Computed values

ordered Sc0.6In0.4N (R-3m, #166), neutral Sc vacancy (site 1 of 2), vs. pure elements, 30 atoms/cell / PET-OMat-S (machine-learned potential) / energy of formation 8.72 eV
ordered W0.5Mo0.5S2, isolated sheet / GGA-PBEsol / VBM depth below vacuum 5.82 eV
ordered In0.25Ga0.5Al0.25Sb (P3m1, #156) / PBE+D3(BJ) / computed energy gap between occupied and unoccupied states 0.000 eV
wurtzite zinc sulphide, (11-20) surface, film thickness 3.8 Å / GGA-PBE / E_vac − E_CBM 3.21 eV; vs measured: ZnS (phase not stated): electron affinity = 3.9 eV (300 K)
ordered In0.5Ga0.5Se (R3m, #160), isolated sheet, 1 ML / HSE06@PBE / computed energy gap 2.35 eV
HfZrTiS6 (R3, #146), isolated sheet, 2L / rev-vdW-DF2 / directionally averaged hole effective mass (harmonic mean) 0.224 mₑ
CoCu2, (0001) surface slab, thickness ≈ 13 Å, indexed as {111} in the underlying cubic cell / GGA-PBE / a 2.520 Å / average nearest-neighbor distance 2.520 Å / separation of the outermost nuclei along the surface normal 10.49 Å
B2 cesium iodide, (110) surface, film thickness 9.9 Å / GGA-PBE / E_vac − E_CBM 1.63 eV; vs measured: CsI (Pm-3m): electron affinity = 0.1 eV
ordered Sn0.25Si0.75 (Pmma, #51), (100) surface, 5.9 Å film with H-terminated surfaces / GGA-PBEsol / film thickness t between the outermost non-hydrogen atom centers 4.329 Å / minimum interatomic distance excluding H atoms 2.347 Å
orthorhombic magnesium silicon nitride, (010) surface, film thickness 16.2 Å / HSE06 / computed Eg^dir 4.476 eV; vs measured: MgSiN2 (Pna21): smallest direct gap = 6.35 eV (film, optical transmittance)
NiCu2Al3 (P-3m1, #164) / PET-OMat-S (machine-learned potential) / compression modulus 133 GPa
ZrGa3 (I4/mmm, #139), (100) surface, film thickness 7.7 Å / SevenNet-0 (machine-learned potential) / surface energy 1.19 J/m^2
ordered In0.5Al0.5P0.5As0.5 (R3m, #160), (11-20) surface, film thickness 6.1 Å / HSE06 / E_vac − E_CBM 4.66 eV
ordered Ta0.5Nb0.5Ru (P2/m, #10) / PET-OMat-S (machine-learned potential) (remark: without LO-TO splitting) / highest optical phonon frequency at Γ 230 cm⁻¹
Pb5S3SeTe (R3m), (11-20) surface, 4.3 Å film / HSEsol / computed energy gap 2.08 eV
Pb2CGe (R3m), (11-20) surface, 4.9 Å film / GGA-PBEsol / surface energy 0.73 J/m^2
Ge4Si (Imma), neutral Si interstitial, 30-atom cell, Si-rich / GGA-PBE (remark: doubtful: it includes the strain energy of another functional's geometry) / energy of formation 3.46 eV
HfMoCN (P3, #143), neutral Mo vacancy (3-fold site), vs. pure elements, 36 atoms/cell / MACE-MPA-0 (machine-learned potential) / energy of formation 1.98 eV
NiAs-type chromium monotelluride, (11-20) surface, film thickness 8.1 Å / HSE03 / highest spin moment of any atom 4.007 μ_B
tetragonal barium tungstate, (001) surface, film thickness 6.5 Å / GGA-PBE / E_vac − E_CBM 2.24 eV
LiYGa4 (P-6m2, #187), (11-20) surface, film thickness 6.5 Å / GGA-PBE / average nearest-neighbor distance 2.752 Å / slab thickness d between the centres of the outermost atoms 4.746 Å / shortest interatomic distance d_min 2.647 Å
PdNi (C2/m, #12), neutral Pd vacancy (next to 10 Ni and 2 Pd), supercell size: 24 atoms, chemical potential limit: Ni-rich / GGA-PBEsol / energy of formation 1.90 eV
alpha-vanadium(V) oxide, (010) surface, film thickness 11.6 Å / GGA-PBEsol / E_vac − E_CBM 5.44 eV; vs measured: V2O5 (Pmmn): electron affinity = 6.46 eV
theta-aluminum oxide, neutral Al vacancy (4-fold site), periodic cell with 30 atoms / GGA-PBEsol / cell spin magnetic moment 3 μ_B / highest spin moment of any atom 0.613 μ_B
LaCoSi, (100) film, about 8 Å thick (on the ordered crystal's own axes), with Sn for the outermost Si / r²SCAN / vacuum work function 3.05 eV
MgIn2TiN4 (P-6m2, #187), (11-20) surface, film thickness 7.0 Å / PET-OMat-S (machine-learned potential) / surface energy 1.20 J/m^2
NiCu, (001) surface slab, ~8 Å thick ({311} of the parent cubic lattice), outermost Cu replaced by Ag / r²SCAN / computed energy gap 0.00 eV
IGZO (R3m, #160) / HSEsol / computed widest DOS gap near the Fermi level EF 2.918 eV / computed energy gap between occupied and unoccupied states 2.918 eV; vs measured: InGaZnO4 (R-3m): band gap = 3.5 eV (single crystal)
PtPdTe2Se2 (Pm, #6), P incorporated on the Te sublattice (next to 2 Pd and 1 Pt), on 1 of 8 sublattice sites / r²SCAN / DOS within ~0.4 eV of EF 0.310 states/eV per atom
ordered In0.2Ga0.2Al0.6Sb (Cm, #8) / GGA-PBEsol / cell volume per atom 30.2 Å³/atom
ordered In0.8Al0.2P0.8Sb0.2 (I-4, #82), (100) surface, film thickness 9.3 Å / GGA-PBEsol / E_vac − E_CBM 3.69 eV
SnGe4Se2Te3 (Cm) / GGA-PBEsol (remark: doubtful: the gap is so narrow that the bands may be crossed or inverted) / computed Eg^dir 0.094 eV